- VNb2Ti3N6 (space group Amm2), +3% equibiaxial strain in (001): r²SCAN longest V bond length in the first coordination shell 2.161 angstrom, strain perpendicular to the (001) plane -1.600 %
- Sn2TiSe6, ultrathin sheet, uniaxial strain of -3% parallel to the shortest primitive vector: HSE06 (remark: doubtful: the result may owe much to the strain of another method's geometry) calculated E_gap 0.00 eV
- LaH2F (space group P4/mmm): optB88-vdW electron effective mass 0.91 m0
- SnZn2GeO6 (space group R3): rigid-ion Morse (force field) (remark: without LO-TO splitting) maximum zone-center phonon frequency (no LO-TO splitting) 842 1/cm
- Na4PdCrO5 (space group Cmcm): PBE+U a-axis lattice constant 9.566 angstrom, unit-cell parameter b 5.829 angstrom, c-axis length 10.47 angstrom
- Sb2S3 (space group C2/m), +3% equibiaxial strain in (001): vdW-DF-C09 cell volume per atom 23.7 Å^3/atom; vs measured: unstrained Sb2S3 (Pnma): volume 24.38 Å³/atom (293 K, diffraction)
- AlGa4InN6 (space group P3m1): LDA (remark: doubtful: it includes the strain energy of another functional's geometry) formation enthalpy -0.80 eV atom⁻¹
- Sn2Co2CuAg3 (space group Amm2), +3% uniaxial deformation along [100]: PBEsol magnetic moment per atom 0.31 μ_B/atom
- GaCuSe2 (space group P6_3/mmc), -1.5% equibiaxial strain in (0001): PBEsol (remark: doubtful) electronic density of states near the Fermi level (within about 0.2 eV) 0.064 states/eV per atom
- CaSrZr2O6 (space group Pmm2): PBE0+D3(BJ) calculated smallest direct gap 5.974 eV
- MoPb2 (space group P6222): PBEsol cell volume per atom 21.5 Å^3/atom
- Bi5SbS9, ultrathin sheet, under an in-plane biaxial strain of +3%: PBEsol E_vac − E_VBM 6.19 eV
- NbW3 (space group Cmmm): SevenNet-0 (machine-learned potential) bulk modulus 250 GPa
- ReMoS4, ultrathin sheet: PET-MAD-S 1.6 (machine-learned potential) formation enthalpy -0.69 eV atom⁻¹
- Ru2CaSrO6 (space group Amm2): PBEsol a-axis lattice constant 7.308 angstrom, unit-cell parameter b 3.181 angstrom, c-axis length 9.815 angstrom, density 6.199 g cm⁻³, nearest-neighbor distance averaged over all atoms 2.067 angstrom, d_min(O–first shell) 1.933 angstrom
- Mo3WS8 (space group Pmm2): PBE+D3(BJ) a-axis lattice constant 3.150 angstrom, unit-cell parameter b 12.08 angstrom, c-axis length 5.456 angstrom, density 5.822 g cm⁻³, nearest-neighbor distance averaged over all atoms 2.400 angstrom
- Zr2HfO6 (space group P-3m1), under 8 GPa: GW (G0W0 from PBE) calculated smallest direct gap 5.188 eV
- GaSc3C (space group Pm-3m): PBE polycrystalline longitudinal sound velocity 7.364 km s⁻¹, polycrystalline transverse sound velocity 4.646 km s⁻¹, θD from elastic constants 581.4 K
- Ca2MnNiO6 (space group P4/mmm): RPBE electronic density of states near the Fermi level (within about 0.2 eV) 0.692 states/eV per atom, spin polarization ratio near the Fermi energy 52.32 %, highest spin moment of any atom 2.234 μB
- Mn2SeTe (space group P-4m2): MACE-MPA-0 (machine-learned potential) (remark: not the ground state) wavenumber of the lowest-lying optical phonon at the Brillouin zone centre (negative if imaginary) 57.47 1/cm
- CsLiTeO4 (space group I-4): PBE cell volume per atom 21.4 Å^3/atom
- CdLi2SiSe4 (space group I-4): HSE06@PBE calculated E_gap 3.38 eV
- Zr2HfN3 (space group C2/m): PET-OMat-S (machine-learned potential) cell volume per atom 12.0 Å^3/atom
- Nb3Mn3YGe6 (space group P6mm), -1.6% equibiaxial strain in (0001): PBEsol strain perpendicular to the (0001) plane 0.871 %